| Crystal | Symmetry | Method | Atomic volume [Å³ per atom] | lab value |
|---|---|---|---|---|
| Ca₄BiI₅ | C2/m | HSE06 | 40.2 | - |
| Ga₂BiSb | I4̄2d | PBEsol | 30.1 | - |
| Sc₂SnTe₄ | C2/m | vdW-DF3-opt2 | 31.6 | - |
| YMoN₂ | P1̄ | r2SCAN | 12.0 | - |
| YInS₃ | P2₁/m | r2SCAN | 27.8 | - |
| Zr₁₀C₉ | C2/c | r2SCAN | 13.8 | - |
| Nd₃MnBi₅ | P6₃/mcm | r2SCAN+rVV10 | 28.7 | volume = 28.09 Å³/atom (193 K, diffraction) |
| BaMg₉Cd₂ | I4₁/amd | r2SCAN | 25.0 | - |
| SrNi₂As₂ | I4/mmm | r2SCAN | 18.1 | - |
| AgAuCl₄ | C2/c | optB86b-vdW | 24.2 | volume = 24.88 Å³/atom (diffraction) |
| NdCu₄Hg | F4̄3m | PBEsol | 15.6 | - |
| orthorhombic PdSe₂ | - | r2SCAN+rVV10 | 21.9 | volume = 21.20 Å³/atom (diffraction) |